Formula & Symmetry & Case & Method & Remark & Result & lab value \\
\hline
Ga$_{2}$InP$_{3}$ & I$\bar{4}$m2 & at 2 gigapascals & r²SCAN & - & ΔV/V$_{0}$ -2.314 % & - \\
Ag$_{3}$Bi$_{2}$FrRb$_{2}$ & R$\bar{3}$m & - & MS0 & doubtful & effective mass of electrons 0.18 m_e & - \\
Pb$_{3}$Pt$_{4}$SiTi$_{4}$ & Amm2 & - & GGA-PBEsol & - & calculated minimum direct energy gap 0.597 eV & - \\
Al$_{2}$GaIn$_{2}$Sb$_{5}$ & R3m & at 2 gigapascals & PET-OMat-S (machine-learned potential) & - & frequency of the lowest Γ-point optical mode (negative values denote imaginary frequencies) 24.24 cm⁻¹ & - \\
zinc-blende CdSe & F-43m & - & N12 & - & calculated energy gap 0.58 eV & band gap 1.7 eV (sphalerite, 300 K, direct) \\
Cu$_{2}$S$_{2}$SeSi & Imm2 & - & HSE & - & calculated minimum direct energy gap 1.364 eV & - \\
Ca$_{3}$EuZn$_{2}$ & P4mm & - & r²SCAN & - & mean density of states in a window of roughly ±0.2 eV centred on E$_{F}$ 0.812 states/eV per atom; spin polarisation near the Fermi level 24.52 %; G$_{H}$ 17.67 GPa; VRH Young's modulus 42.95 GPa; c$_{11}$ 50.03 GPa; c$_{12}$ 12.02 GPa & - \\
InPd$_{2}$Ta & P4/mmm & - & r²SCAN & - & resistivity–mean free path product in the basal plane 7.839 10⁻¹⁶ Ω m²; ρ$_{0λ}$ along c 11.76 10⁻¹⁶ Ω m² & - \\
alpha-Ga2O3 & R-3c & -3.6% biaxial strain in the (10-10) plane & r2SCAN+D3(BJ)-ATM & - & ε$_{∞}$ (isotropic average) 3.936; static refractive index n(0) averaged over directions 1.984 & Ga2O3 (R-3c): refractive index 2.01 (film, 269 nm, at 633 nm, spectroscopic ellipsometry); unstrained Ga2O3 (α, corundum, R-3c): electronic permittivity 3.69 \\
Hf4CuZnN2 & P-6m2 & - & r2SCAN+SOC & doubtful: it includes the strain energy of another functional's geometry & formation energy -0.97 eV atom⁻¹ & - \\
ScGaO3 & C2/m & - & GGA-PBEsol & - & formation energy -2.52 eV atom⁻¹ & - \\
N$_{3}$TaTi$_{2}$ & R32 & - & r²SCAN & - & mean density of states in a window of roughly ±0.2 eV centred on E$_{F}$ 0.752 states/eV per atom; direction-averaged ω$_{p}$ 4.447 eV; ab-plane unscreened plasma frequency 4.790 eV; Drude ħω_p (c-axis component) 3.667 eV; orientation-averaged ρλ product 8.764 10⁻¹⁶ Ω m²; resistivity–mean free path product in the basal plane 7.353 10⁻¹⁶ Ω m² & - \\
As$_{2}$CdMgSb$_{2}$Si$_{2}$ & C2 & - & Hartree-Fock & - & volume 28.1 A^3/atom & - \\
AcAg$_{2}$BS$_{3}$Se & P1 & - & r²SCAN & - & volume 20.9 A^3/atom & - \\
Ge3SeTe2 & P3m1 & - & GGA-PBEsol & - & unit-cell edge length a 4.085 Å; cell length c 10.23 Å; theoretical density 6.200 g cm⁻³; average distance from each atom to its closest neighbor 2.781 Å & - \\
half-Heusler BiDyPt & - & - & optB86b-vdW+U & - & magnetic moment per atom 1.64 μB per atom & - \\